{"compound": "Y6BiO12", "space_group": "No. 148", "method": "PBEsol", "calculated band gap [eV]": 0.0}
{"compound": "enargite-type copper(I) tetrathiophosphate", "system": "biaxially strained by +1.6% in the (001) plane", "method": "HSE06", "calculated band gap [eV]": 2.2}
{"compound": "Ba2NF", "space_group": "R-3m", "method": "BEEF-vdW", "calculated band gap [eV]": 1.2}
{"compound": "ordered Cd0.25Hg0.5Zn0.25Te", "space_group": "No. 115", "system": "under biaxial strain of +2% in the (110) plane, other dimensions fixed", "method": "GW (G0W0@HSE06)", "calculated band gap [eV]": 0.7}
{"compound": "ordered Ga0.2Al0.8P0.4As0.6", "space_group": "No. 119", "system": "+0.75% uniaxial deformation along [110]", "method": "rev-vdW-DF2", "calculated band gap [eV]": 1.5}
{"compound": "AuAg", "space_group": "I41/amd", "method": "HSE06", "calculated band gap [eV]": 0.0}
{"compound": "Sn4CdSTe4", "space_group": "No. 160", "system": "lattice parameters set to Pb4CdSTe4 values", "method": "r²SCAN", "remark": "doubtful: the cells may differ in a second way, such as a distortion that only some of them made, so their differences needn't come from the stated change", "calculated band gap [eV]": 0.4}
{"compound": "GaCuOS", "space_group": "R-3m", "system": "on the lattice of ScCuOS", "method": "HSE06", "calculated band gap [eV]": 0.0}
{"compound": "MnFe7", "space_group": "No. 225", "system": "lattice parameters set to MnNi7 values", "method": "vdW-DF-cx+SOC", "remark": "doubtful", "calculated band gap [eV]": 0.0}
{"compound": "Ta2SiP3", "space_group": "No. 115", "method": "HSE06", "calculated band gap [eV]": 0.0}
{"compound": "ordered In0.8Al0.2P0.2Sb0.8", "space_group": "No. 160", "method": "AM05", "calculated band gap [eV]": 0.0}
{"compound": "Rb2InBiI6", "space_group": "No. 146", "system": "under 2 GPa pressure", "method": "PBEsol", "calculated band gap [eV]": 0.8}
{"compound": "VInF3", "space_group": "No. 221", "system": "biaxially strained by -2% in the (111) plane", "method": "evGW@r²SCAN", "calculated band gap [eV]": 3.3}
{"compound": "ordered WSe0.25Te1.75", "space_group": "No. 8", "method": "rVV10", "calculated band gap [eV]": 0.7}
{"compound": "antipolar orthorhombic zirconium(IV) oxide", "lab value": "ZrO2 (phase not stated): band gap = 5.8 eV", "method": "DD-RSH-CAM", "calculated band gap [eV]": 6.5}
{"compound": "Y4AuZn2Al", "space_group": "No. 166", "method": "WC", "calculated band gap [eV]": 0.0}
{"compound": "MgNi3B", "space_group": "Pm-3m", "method": "PBEsol", "calculated band gap [eV]": 0.0}
{"compound": "SrMg5P4", "space_group": "P-3m1", "method": "r²SCAN+rVV10", "calculated band gap [eV]": 1.6}
{"compound": "Sc3InYN5", "space_group": "No. 160", "method": "PBEsol", "calculated band gap [eV]": 0.4}
{"compound": "NbZrGe2As2", "space_group": "No. 99", "method": "r²SCAN", "calculated band gap [eV]": 0.0}
{"compound": "Al6P5As", "space_group": "No. 115", "method": "WC", "calculated band gap [eV]": 1.3}
{"compound": "PbSi5", "space_group": "No. 12", "system": "biaxially strained by +2.4% in the (001) plane", "method": "B3PW91", "calculated band gap [eV]": 1.0}
{"compound": "ordered TiMoS0.5Se3.5", "space_group": "No. 156", "method": "r²SCAN", "calculated band gap [eV]": 0.0}
{"compound": "Pb5S4Te", "space_group": "P3m1", "method": "CAM-B3LYP", "calculated band gap [eV]": 3.8}
{"compound": "Hf2TiAl", "space_group": "No. 225", "method": "PBEsol+SOC", "calculated band gap [eV]": 0.0}
{"compound": "wurtzite aluminium antimonide", "system": "under biaxial strain of +1.5% in the (0001) plane, other dimensions fixed", "lab value": "unstrained AlSb (F-43m): band gap = 1.68 eV (27 K)", "method": "PBEsol+D3", "calculated band gap [eV]": 0.8}
{"compound": "Ti4IrCu", "space_group": "No. 123", "method": "r²SCAN", "calculated band gap [eV]": 0.0}
{"compound": "ZnHOF", "space_group": "Cm", "lab value": "ZnHOF (Pna21): optical gap = 3.6 eV (298 K, direct transition assumed in Tauc analysis, UV-Vis Tauc plot)", "method": "DD-r²SCANH", "calculated band gap [eV]": 7.7}
{"compound": "Ag2Rh3Zn", "space_group": "No. 123", "method": "PBEsol", "calculated band gap [eV]": 0.0}
{"compound": "Al2Te5", "space_group": "No. 87", "method": "HSE06", "calculated band gap [eV]": 1.8}
{"compound": "ZrAuGa", "space_group": "No. 187", "method": "r²SCAN+SOC", "calculated band gap [eV]": 0.0}
{"compound": "GaAl2BN4", "space_group": "No. 82", "method": "HSE06", "calculated band gap [eV]": 4.4}